{"compound": "CuPt-ordered GaP0.5As0.5", "method": "r2SCAN+D3(BJ)", "remark": "doubtful: it includes the strain energy of another functional's geometry", "energy of formation [eV/atom]": -0.47}
{"compound": "PbSn3Se2S2", "space_group": "Cmmm", "method": "PET-OMat-S (machine-learned potential)", "energy of formation [eV/atom]": -0.44}
{"compound": "La2AsTe", "space_group": "P4/mmm", "method": "LDA", "energy of formation [eV/atom]": -1.58}
{"compound": "W2Ge", "space_group": "P-3m1, #164", "method": "r²SCAN", "energy of formation [eV/atom]": 0.36}
{"compound": "LaRhAl4Si2", "space_group": "P4/mmm, #123", "method": "PBEsol", "energy of formation [eV/atom]": -0.66}
{"compound": "ZrPdAuZn", "space_group": "F-43m, #216", "method": "SCAN", "remark": "doubtful: it includes the strain energy of another functional's geometry", "energy of formation [eV/atom]": -0.66}
{"compound": "TaNb2Si2", "space_group": "P4/mbm, #127", "method": "LDA", "energy of formation [eV/atom]": -0.69}
{"compound": "MnSiO3", "space_group": "Pmma, #51", "method": "r2SCAN+rVV10", "remark": "not the ground state", "energy of formation [eV/atom]": -2.52, "experiment": "MnSiO3 (rhodonite, P-1): formation enthalpy = -1318 kJ/mol (298 K)"}
{"compound": "V2NSb", "space_group": "P63/mmc, #194", "method": "optB88-vdW", "energy of formation [eV/atom]": -0.58}
{"compound": "YRu2Cu2C", "space_group": "P4/mmm, #123", "method": "SevenNet-0 (machine-learned potential)", "energy of formation [eV/atom]": -0.13}
{"compound": "WNbFe", "space_group": "Imma", "method": "LAK", "remark": "doubtful: it includes the strain energy of another functional's geometry", "energy of formation [eV/atom]": 0.47}
{"compound": "ordered W0.625Mo0.375", "space_group": "P4/mmm, #123", "method": "MACE-MPA-0 (machine-learned potential)", "energy of formation [eV/atom]": 0.00}
{"compound": "γ-TiAl", "space_group": "P4/mmm", "method": "HSE06", "remark": "doubtful: it includes the strain energy of another functional's geometry", "energy of formation [eV/atom]": -0.46, "experiment": "formation enthalpy = -72.7 kJ/mol"}
{"compound": "Cd2HgMgS4", "space_group": "R3m, #160", "method": "HSE06", "remark": "doubtful: it includes the strain energy of another functional's geometry", "energy of formation [eV/atom]": -0.84}
{"compound": "YNiAg", "space_group": "Cmcm, #63", "method": "r2SCAN+rVV10", "energy of formation [eV/atom]": -0.28}
{"compound": "HfTiNbZn", "space_group": "P4mm", "method": "PBEsol", "energy of formation [eV/atom]": -0.09}
{"compound": "RhTeS2", "space_group": "C2/m, #12", "method": "PBEsol", "energy of formation [eV/atom]": -0.35}
{"compound": "Sc4As3S", "space_group": "Cmmm, #65", "method": "vdW-DF-C09", "remark": "doubtful: it includes the strain energy of another functional's geometry", "energy of formation [eV/atom]": -1.69}
{"compound": "ordered Al1.5Ga0.5Se3", "space_group": "Cm, #8", "method": "r²SCAN", "energy of formation [eV/atom]": -0.92}
{"compound": "Hf2TaSe4Te2", "space_group": "P3m1, #156", "method": "r2SCAN+rVV10", "energy of formation [eV/atom]": -1.13}
{"compound": "LiSbS", "space_group": "P21/m, #11", "method": "MACE-MPA-0 (machine-learned potential)", "energy of formation [eV/atom]": -0.73}
{"compound": "TiAgB", "space_group": "Cmcm, #63", "method": "HSE06", "energy of formation [eV/atom]": -0.52}
{"compound": "AgMg2GaSe4", "space_group": "I-42m, #121", "method": "PET-OMat-S (machine-learned potential)", "energy of formation [eV/atom]": -0.85}
{"compound": "L10 VPt", "method": "MS2", "energy of formation [eV/atom]": -0.62}
{"compound": "Mg4GeSe2S3", "space_group": "Cm, #8", "method": "HSE06", "energy of formation [eV/atom]": -1.21}
{"compound": "SrMg2As2O8", "space_group": "R-3, #148", "method": "MACE-MPA-0 (machine-learned potential)", "energy of formation [eV/atom]": -2.25}
{"compound": "MgPtO3", "space_group": "R3c, #161", "method": "optB86b-vdW", "energy of formation [eV/atom]": -1.61}
{"compound": "Ir2NiAu2", "space_group": "R-3m", "method": "HSE06", "energy of formation [eV/atom]": 0.16}
{"compound": "AgHg2InSe4", "space_group": "I-42m, #121", "method": "SOGGA", "energy of formation [eV/atom]": -0.26}
{"compound": "ordered Mg0.2Zn0.8S", "space_group": "R3m, #160", "method": "HSE06", "energy of formation [eV/atom]": -1.09}
{"compound": "TiFe4S4", "space_group": "I4/m, #87", "method": "r²SCAN", "remark": "doubtful", "energy of formation [eV/atom]": -0.60}
{"compound": "V6CoPd", "space_group": "Pm-3, #200", "method": "PBEsol", "energy of formation [eV/atom]": -0.18}